First-principles data

Within PET-MAD-S 1.6 (machine-learned potential), Ru4PtGa5 (P4/mmm, #123) is found to have a VRH shear modulus G of 72.68 GPa, an isotropic Young's modulus in the Voigt–Reuss–Hill (VRH) scheme of 193.0 GPa, a stiffness matrix element C11 of 270.4 GPa, a stiffness matrix element C12 of 156.0 GPa, a stiffness matrix element C13 of 132.8 GPa and a stiffness matrix element C33 of 296.1 GPa.

Be8CoIrAl2 (P-4m2) (+1% uniaxial strain along [100], other dimensions held) was studied in LAK (remark: doubtful), where its effective mass of electrons equals 0.38 mₑ.

Hf2Ru3Ni4 (C2/m) was studied in optPBE-vdW, where its electronic density of states near the Fermi level (within about 0.2 eV) equals 0.790 states/eV per atom.

Within PBEsol+SOC, Cr2Ru (Fd-3m, #227) is found to have an electronic density of states near the Fermi level (within about 0.2 eV) of 0.786 states/eV per atom.

zirconium pentatelluride (Cmcm, #63) (ε_biax = -2% in the (001) plane) was studied in MACE-MPA-0+D3(BJ) (machine-learned potential), where its strain energy E_s equals 4.913 meV per atom and its average in-plane stress (tensile positive) equals -1.236 GPa.

CaTl2Se2O8 (R-3m, #166) was studied in r2SCAN+rVV10, where its volume per atom equals 15.4 Å³ per atom.

Within r2SCAN, SrMg2NiF8 (P2/m) (remark: doubtful: it includes the strain energy of another functional's geometry) is found to have a heat of formation of -3.47 eV/atom.

Within PBEsol, CrPt4Ni3 (I4/mmm, #139) (-1.2% [001] uniaxial strain) is found to have a strain energy E_s of 1.224 meV per atom and a σ_uniaxial (tensile > 0) of -2.345 GPa.

Ni9ZnBi2 (P4/mmm, #123) was studied in r2SCAN, where its volumetric mass density equals 11.01 g/cm³, its nearest-neighbor distance averaged over all atoms equals 2.550 Å, its lattice constant a equals 3.730 Å, its lattice constant c equals 10.97 Å and its average nearest-neighbor distance at the 12-coordinate Bi site equals 2.668 Å.

Within r2SCAN+D3(BJ), SnSbTe3 (R-3, #148) (remark: doubtful: it includes the strain energy of another functional's geometry) is found to have a heat of formation of -0.11 eV/atom.

Within MACE-MPA-0 (machine-learned potential), LaAg4Al2 (I4/mmm) is found to have a volume per atom of 19.7 Å³ per atom.

Hg2Cd2S3Te (Cm, #8) was studied in r2SCAN, where its calculated energy gap equals 0.00 eV.

Within r2SCAN, BaTlO3 (Pm-3m, #221) is found to have a volume per atom of 15.8 Å³ per atom.

Within PET-OMat-S (machine-learned potential), Co4Al3Ge (Pmmm, #47) (remark: without LO-TO splitting) is found to have a highest phonon wavenumber at q = 0 (without LO–TO splitting) of 369 cm⁻¹.

KRb3Li4Te4 (I4mm, #107) (ε_biax = -0.5% in the (001) plane) was studied in WC, where its volume per atom equals 31.1 Å³ per atom.

TiAu2In (P4/mmm, #123) was studied in HSE06, where its volume per atom equals 18.4 Å³ per atom. When TiAu2In (Fm-3m) is measured, the volume is 17.38 Å³/atom (diffraction).